At the GGA-PBEsol level, PdNi2 (C2/c) (+0.8% biaxial strain in the (010) plane) shows a volume per atom of 12.0 Å^3/atom. According to LDA, AlN (P-6m2) has a volume per atom of 11.1 Å^3/atom. Measurements on AlN (P63mc) find a volume of 10.43 Å³/atom (diffraction). According to CHGNet 0.3.0 (machine-learned potential), K2MgCrF6 (I4/mmm) has a volume per atom of 14.4 Å^3/atom. According to PET-OMAD-S (machine-learned potential), TaTiSi2 (Cmmm) has a volume per atom of 15.0 Å^3/atom. According to PBE+D3(BJ), WReSe4 (P-6m2) has a volume per atom of 19.6 Å^3/atom. At the EAM (force field) level, Fe4CoPdNi2 (P4/mmm) (remark: doubtful: it relaxed to a cell whose proportions differ from the given one's by over 8%) shows a volume per atom of 11.9 Å^3/atom. At the rev-vdW-DF2 level, W2O5 (Cmmm) shows a volume per atom of 13.1 Å^3/atom. At the MACE-MPA-0+D3(BJ) (machine-learned potential) level, ordered Sc2Hf0.5Zr0.5O5 (Amm2) (-1.5% biaxial strain in the (001) plane) shows a volume per atom of 13.4 Å^3/atom. At the rigid-ion Morse (force field) level, ordered Ge0.25Si0.75O2 (C2) (+1.2% uniaxial strain along [010]) shows a volume per atom of 14.8 Å^3/atom. According to GGA-PBEsol, Hf2VCN2 (Imm2) (-1.5% biaxial strain in the (010) plane) (remark: not the ground state; doubtful) has a volume per atom of 10.5 Å^3/atom. At the r²SCAN level, Ti (Fm-3m) shows a volume per atom of 17.3 Å^3/atom. In the lab, Ti (P63/mmc) shows a volume of 17.66 Å³/atom (diffraction). According to PET-MAD-S 1.6 (machine-learned potential), Pt4SiSn3 (Pm) has a volume per atom of 18.5 Å^3/atom. At the GGA-PBEsol level, HfTi2VO8 (Pm) shows a volume per atom of 10.7 Å^3/atom. At the GGA-PBE level, Pb4C3Ge (P-43m) (+0.75% uniaxial strain along [110]) shows a volume per atom of 22.4 Å^3/atom. According to rigid-ion Morse (force field), MgAl2O4 spinel (Fd-3m) has a volume per atom of 9.4 Å^3/atom. In experiments on it, the volume is 9.42 Å³/atom (diffraction). At the GGA-PBEsol level, Ta2NbCN2 (Pm) shows a volume per atom of 11.5 Å^3/atom. At the r²SCAN level, WSi3C4 (P3m1) (+2.25% biaxial strain in the (0001) plane) shows a volume per atom of 11.4 Å^3/atom. At the vdW-DF level, TiNbO4 (I-4m2) (+2.4% biaxial strain in the (001) plane) shows a volume per atom of 13.0 Å^3/atom. At the EAM (force field) level, fluorite-type PtAl2 (Fm-3m) shows a volume per atom of 16.9 Å^3/atom. In experiments on it, the volume is 17.20 Å³/atom (diffraction). According to PET-MAD-S 1.6 (machine-learned potential), PbGeSeS3 (P1) has a volume per atom of 28.6 Å^3/atom. According to CHGNet 0.3.0 (machine-learned potential), LuNi2B2C (I4/mmm) (+3% biaxial strain in the (001) plane) has a volume per atom of 10.7 Å^3/atom. According to GGA-PBEsol, Ru6MoSi6 (P6/mmm) has a volume per atom of 13.9 Å^3/atom. According to PET-OMat-S (machine-learned potential), Ti3Si3N8 (R3) has a volume per atom of 11.3 Å^3/atom. According to GGA-PBE, TlGa2P3 (I-4m2) has a volume per atom of 23.1 Å^3/atom.